We ran GGA-PBEsol on ZnHg3SeTe3 (space group P4/mmm) and found that its E_f is -0.07 eV/atom.
When CuC5N3H4S (space group P21) is calculated with PBE+D3(BJ), the theoretical minimum direct band gap is 1.283 eV.
We ran GGA-PBE on HfZrO₄ (space group No. 115) (-0.8% uniaxial strain parallel to [001]) and found that its lattice parameter along the a axis is 3.608 Å, its c-axis lattice parameter is 5.213 Å, its crystal density is 8.165 g/cm^3, its mean nearest-neighbor separation is 2.075 Å, its shortest Hf–neighbor distance in the first coordination shell is 2.070 Å and its longest Hf–neighbour distance in the first coordination sphere is 2.070 Å.
When GaAlP₂ (space group No. 8) (ordering with Cm symmetry, 56% of pairs unlike) is calculated with r²SCAN, the energy per atom referenced to the Cm-ordered phase with 44% unlike pairs is 0.658 meV atom⁻¹.
When ThNi₂Ge₂ (space group No. 139) (biaxial ε∥ = -0.75%, (001) plane) is calculated with r²SCAN (remark: without LO-TO splitting), the ω_max(Γ) is 254 1/cm.
When AgCrSe₂ (space group No. 160) (biaxial ε∥ = -3%, (112̄0) plane) is calculated with GGA-PBE, the strain perpendicular to the (112̄0) plane is 3.190 %.
When SrCaAsI (space group No. 25) is calculated with GGA-PBEsol, the volume is 43.2 Å³ per atom.
When W₃MoSe₈ (space group No. 25) is calculated with GGA-PBE, the theoretical minimum direct band gap is 1.054 eV.
We ran GGA-PBEsol on Ga₂GeSiO₇ (space group No. 8) and found that its crystal density is 4.902 g/cm^3, its mean nearest-neighbor separation is 1.732 Å, its lattice parameter along the a axis is 6.161 Å, its cell length b is 8.238 Å, its c-axis lattice parameter is 4.842 Å and its β (conventional cell) is 103.9 °.
When Nb₃ZrO₈ (space group No. 25) is calculated with GGA-PBEsol, the E_f is -2.67 eV/atom.
When NbP (space group P-6m2) is calculated with PET-OMat-S (machine-learned potential), the E_f is -0.99 eV/atom.
When Pb₃HfZrSnO₉ (space group No. 156) is calculated with MACE-MPA-0 (machine-learned potential), the lowest zone-center optical phonon frequency (negative if imaginary) is 24.52 1/cm.
When GeBiSbSe4 (space group R3m) (-0.75% biaxial strain in the (0001) plane) is calculated with PET-OMat-S (machine-learned potential) (remark: doubtful: it relaxed to a cell whose proportions differ from the given one's by over 8%), the strain energy per atom is 0.536 meV atom⁻¹ and the avg. in-plane stress (+ = tension) is -0.428 GPa.
When GaAlNP (space group No. 156) is calculated with PET-OMat-S (machine-learned potential), the Hill-averaged shear modulus GH is 52.72 GPa, the Hill-averaged Young's modulus is 134.2 GPa, the C11 is 163.8 GPa, the C12 is 54.73 GPa, the C13 is 56.04 GPa and the C33 is 238.8 GPa.
When ZrSiC₂ (space group No. 186) (biaxial ε∥ = +1.2%, (0001) plane) is calculated with GGA-PBEsol, the strain perpendicular to the (0001) plane is -0.662 %.
When MgIn₃ (space group No. 123) (initial symmetry P4/mmm) is calculated with GGA-PBE, the theoretical band gap is 0.00 eV.
When B20 FeSi (+2.4% strain along [001], no Poisson relaxation) is calculated with GGA-PBE, the mean nearest-neighbor separation is 2.290 Å, the shortest Fe–neighbor distance in the first coordination shell is 2.290 Å and the longest Fe–neighbour distance in the first coordination sphere is 2.765 Å.
We ran PBE+D3(BJ) on In₃GaSe₃S (space group No. 156) (biaxial ε∥ = -1%, (0001) plane) and found that its strain perpendicular to the (0001) plane is 0.634 %.
We ran PET-OMAD-S (machine-learned potential) on MgCdZnO3 (space group P3m1) (+1.5% uniaxial strain along [0001]) and found that its volume is 13.2 Å³ per atom.
We ran rev-vdW-DF2 on ZrBr₄ (space group No. 13) (biaxial ε∥ = +3%, (001) plane) (remark: doubtful) and found that its hole conductivity effective mass (directional harmonic mean) is 1.521 m_e.
When tetragonal BaNi₂As₂ (space group No. 139) is calculated with GGA-PBEsol, the D(EF) is 0.780 states/eV per atom.
We ran GGA-PBE on YNbPtZn (space group No. 6) (biaxial ε∥ = +1%, (001) plane) and found that its lattice parameter along the a axis is 3.447 Å, its cell length b is 4.502 Å, its c-axis lattice parameter is 5.169 Å, its crystal density is 9.322 g/cm^3, its mean nearest-neighbor separation is 2.698 Å and its shortest Nb–neighbor distance in the first coordination shell is 2.639 Å.
We ran LDA (VWN) on Mg₃Bi (space group No. 221) and found that its density of states within about 0.2 eV of the Fermi energy is 0.379 states/eV per atom.
In experiments on WC (P-6m2) at ambient pressure, the volume is 10.38 Å³/atom (300 K, diffraction). When α-WC (pressure: 10 GPa) is calculated with MACE-MPA-0 (machine-learned potential), the volume is 10.0 Å³ per atom.
When PrCrRe3Si2 (space group Pnnm) is calculated with GGA-PBE, the volume is 16.6 Å³ per atom.
When AuTaO₄ (space group No. 13) is calculated with SevenNet-0 (machine-learned potential), the volume is 13.7 Å³ per atom.
We ran r²SCAN on NaLiI6O16 (space group P-4) (at 10 GPa) and found that its volume is 12.5 Å³ per atom.
When HfTiN2 (space group P4/mmm) (+2% biaxial strain in the (001) plane, other dimensions held) is calculated with GGA-PBEsol, the lowest zone-center optical phonon frequency (negative if imaginary) is 195.4 1/cm.
We ran DFT-LDA on Hf₂Nb₂CrN₅ (space group No. 139) and found that its density of states within about 0.2 eV of the Fermi energy is 0.455 states/eV per atom, its electron spin polarization in an energy window around EF is 9.49 % and its maximum site-projected spin moment is 2.032 Bohr magnetons.
We ran MACE-MPA-0+D3(BJ) (machine-learned potential) on HfZrS₃Se (space group No. 156) and found that its E_f is -1.60 eV/atom.
We ran GGA-PBE on InGaAlP3 (space group Cm) and found that its theoretical band gap is 1.24 eV.
When Sc₂FeAlO₆ (space group No. 225) is calculated with PET-OMat-S (machine-learned potential) (remark: without LO-TO splitting), the ω_max(Γ) is 952 1/cm.